Calculated properties

DFT (PBEsol) gives Bi2GaTl (space group P4/mmm, no. 123) an average volume per atom of 28 Å³ per atom.
Measurements on TiC (Fm-3m) find a volume of 10.13 Å³/atom (diffraction). SevenNet-l3i5 (machine-learned potential) gives rock-salt TiC (space group Fm-3m) an average volume per atom of 10 Å³ per atom.
DFT (PBE) predicts that GaSc2YN4 (space group R3m, no. 160) has an average volume per atom of 12 Å³ per atom.
r²SCAN+rVV10 predicts that Hf3GeO8 (space group Pm-3m, no. 221) has an average volume per atom of 10 Å³ per atom.
CHGNet 0.3.0 (machine-learned potential) predicts that orthorhombic ZnSiN2 (space group Pna21) has an average volume per atom of 11 Å³ per atom.
Stillinger-Weber (force field) predicts that HgZn3S2Te2 (space group P3m1) has an average volume per atom of 25 Å³ per atom.
PET-OMat-S (machine-learned potential) predicts that rhombohedral double perovskite TaBiBa2O6 has an average volume per atom of 16 Å³ per atom.
MACE-MPA-0+D3(BJ) (machine-learned potential) predicts that TiZrHfSiO8 (space group P2, no. 3) (+1% isotropic strain within the (100) plane) has an average volume per atom of 12 Å³ per atom.
SevenNet-l3i5 (machine-learned potential) predicts that GaAlO3 (space group R3c, no. 161) (+2.4% isotropic strain within the (0001) plane) has an average volume per atom of 10 Å³ per atom.
PET-OMat-S (machine-learned potential) predicts that NiAuIn (space group P63/mmc) has an average volume per atom of 17 Å³ per atom.
PBE+U predicts that MnInCa2O5 (space group Ima2, no. 46) has an average volume per atom of 13 Å³ per atom.
DFT (PBEsol) predicts that Lu2HgO4 (space group I4/mmm, no. 139) has an average volume per atom of 15 Å³ per atom.
DFT (PBE) gives Y3Sc2InN6 (space group P3m1) an average volume per atom of 13 Å³ per atom.
DFT (PBE) predicts that cubic GaBiO3 has an average volume per atom of 12 Å³ per atom.
MACE-MPA-0 (machine-learned potential) predicts that CuNi2Co (space group P2/m, no. 10) (-3.6% isotropic strain within the (010) plane) has an average volume per atom of 11 Å³ per atom.
DFT (PBE) gives In2CdSiO6 (space group P4/mmm, no. 123) (at p = 4 GPa) an average volume per atom of 12 Å³ per atom.